Simulation summary

Formula  Space group  Case  Method  Remark  Result  observed
TaWIr$_6$  P4/mmm, #123  -  PET-OMat-S (machine-learned potential)  -  wavenumber of the lowest-lying optical phonon at the Brillouin zone centre (negative if imaginary) 102.5 cm⁻¹  -
TlGeSbI6  P312  -  TPSSh  -  calculated band gap 2.10 eV  -
NaErO2  I41/amd  -  HISS  -  maximum atom-resolved spin moment 2.973 μB  -
L12 trinickel aluminide  -  +1.6% (001) biaxial strain  r2SCAN  without LO-TO splitting  highest phonon wavenumber at q = 0 (without LO–TO splitting) 343 cm⁻¹  -
Ge$_5$C  P2$_1$, #4  +3% uniaxial deformation along [010]  PBEsol  without LO-TO splitting  highest phonon wavenumber at q = 0 (without LO–TO splitting) 524 cm⁻¹  -
TiAu$_4$Zn$_3$  P4/mmm, #123  -  N12  -  average DOS within approximately ±0.2 eV of the Fermi level 0.546 states/eV per atom  -
WMn$_2$Si  Fm$\bar{3}$m, #225  -  PBEsol+DMFT  -  largest long-lived d-shell local moment in the paramagnetic state 0.112 μB; largest equal-time local magnetic moment of any d shell 1.771 μB; mass enhancement m*/m 1.225  -
Mg$_2$Zn$_2$S$_3$Te  P3m1, #156  -  HSE06  -  calculated lowest direct bandgap 1.123 eV  -
ScSbNi$_2$O$_6$  R3, #146  -1% (11$\bar{2}$0) biaxial strain  r2SCAN  not the ground state  average volume per atom 10.7 Å³ per atom  -
LiCu$_3$TiTe$_4$  P$\bar{4}$3m, #215  (111)-plane biaxial strain: +4.5%, cell clamped out of plane  PET-MAD-S 1.6 (machine-learned potential)  -  wavenumber of the lowest-lying optical phonon at the Brillouin zone centre (negative if imaginary) 58.88 cm⁻¹  -
Al$_4$InP$_3$Se$_3$  Pmm2, #25  -  PBEsol  doubtful  average ε$_∞$ 7.588; n$_{avg}$ (long-wavelength limit, mean over directions) 2.755  -
Tl$_2$LiYI$_6$  Fm$\bar{3}$m, #225  -  HSE06  -  wavenumber of the lowest-lying optical phonon at the Brillouin zone centre (negative if imaginary) -36.27 cm⁻¹  -
CsTlIn$_2$Br$_4$  P2/m, #10  -  r2SCAN  -  enthalpy of formation -1.18 eV per atom  -
hafnium tungstate (HfW$_2$O$_8$)  P$\bar{3}$m1, #164  -  rSCAN  -  calculated band gap 3.86 eV  -
ZrNbAs  I4/mmm, #139  +1.6% (001) biaxial strain  PBEsol  -  average volume per atom 18.4 Å³ per atom  -
B2 RuGa  Pm-3m  -  PBEsol+DMFT  -  calculated band gap 0.00 eV  -
ordered InP$_{0.25}$As$_{0.75}$  Pm, #6  -  PBEsol  -  Debye temperature from elastic constants 244.9 K  -
Ti$_4$Bi$_2$Sb$_5$As  Amm2, #38  -2.4% (010) biaxial strain  r2SCAN  -  average volume per atom 21.1 Å³ per atom  -
zincblende zinc telluride  -  (001)-plane biaxial strain: -1.5%, cell clamped out of plane  bond-order (force field)  -  total energy per atom referenced to zero strain 5.172 meV atom⁻¹; average in-plane stress (σ$_{xx}$ + σ$_{yy}$)/2 (tensile > 0) -2.103 GPa  -
BaPdGe$_3$  I4mm, #107  -  r2SCAN  -  average volume per atom 21.8 Å³ per atom  -
Co$_2$NiSi$_3$P$_6$  C2, #5  -  BEEF-vdW  -  calculated band gap 0.00 eV  -
PtZn3  I4/mmm  -  PBEsol  -  average volume per atom 13.7 Å³ per atom  -
Ca$_2$Mg$_3$Cu  R$\bar{3}$m, #166  -  PBEsol  -  average DOS within approximately ±0.2 eV of the Fermi level 0.704 states/eV per atom; VRH shear modulus G 17.88 GPa; E$_{VRH}$ 46.09 GPa; elastic constant C$_{11}$ 60.17 GPa; elastic constant C$_{12}$ 24.74 GPa; elastic constant C$_{13}$ 24.18 GPa  -
Mg$_2$ZnO$_3$  Immm, #71  -  PBEsol  -  average ε$_∞$ 3.867; n$_{avg}$ (long-wavelength limit, mean over directions) 1.966  -
CaZn2P2  P-3m1  -  r2SCAN  -  wavenumber of the lowest-lying optical phonon at the Brillouin zone centre (negative if imaginary) 91.94 cm⁻¹; isotropic average of the lattice thermal conductivity tensor at 300 K 6.769 W m⁻¹ K⁻¹; lattice thermal conductivity perpendicular to the c axis at 300 K 7.545 W m⁻¹ K⁻¹; lattice thermal conductivity parallel to c (300 K) 5.217 W m⁻¹ K⁻¹; direction-averaged lattice contribution to the thermal conductivity at 300 K with every element isotopically pure 6.996 W m⁻¹ K⁻¹  thermal conductivity 3.3 W/(m K) (295 K, experimental lattice thermal conductivity)
LiRh$_2$Mg  Fm$\bar{3}$m, #225  -  RPA@r2SCAN  -  enthalpy of formation -0.13 eV per atom  -
LaAgOS  Cmme  -  PBEsol  -  calculated lowest direct bandgap 1.718 eV  -
CdZn3Se4  P-43m  -  PET-MAD-S 1.6 (machine-learned potential)  -  enthalpy of formation -0.83 eV per atom  -
PtNi$_5$  P$\bar{6}$m2, #187  -  HSE06  doubtful: the cell isn't fully relaxed  average DOS within approximately ±0.2 eV of the Fermi level 0.279 states/eV per atom; electron spin polarization in an energy window around E$_F$ -8.55 %; maximum atom-resolved spin moment 1.325 μB  -
wurtzite magnesium selenide  P6$_3$mc, #186  -  PBEsol  -  isotropic average of the lattice thermal conductivity tensor at 300 K 16.08 W m⁻¹ K⁻¹; lattice thermal conductivity perpendicular to the c axis at 300 K 14.98 W m⁻¹ K⁻¹; lattice thermal conductivity parallel to c (300 K) 18.27 W m⁻¹ K⁻¹; direction-averaged lattice contribution to the thermal conductivity at 300 K with every element isotopically pure 17.14 W m⁻¹ K⁻¹  -
chromium trifluoride (CrF$_3$)  R$\bar{3}$c, #167  -  LAK  -  total magnetic moment per atom 0.75 μB per atom  -
SrRhSn  P4/nmm, #129  -  PBEsol  doubtful: the average over energy may be far from the value at the Fermi level itself, and can even change the other way  average DOS within approximately ±0.2 eV of the Fermi level 0.732 states/eV per atom  -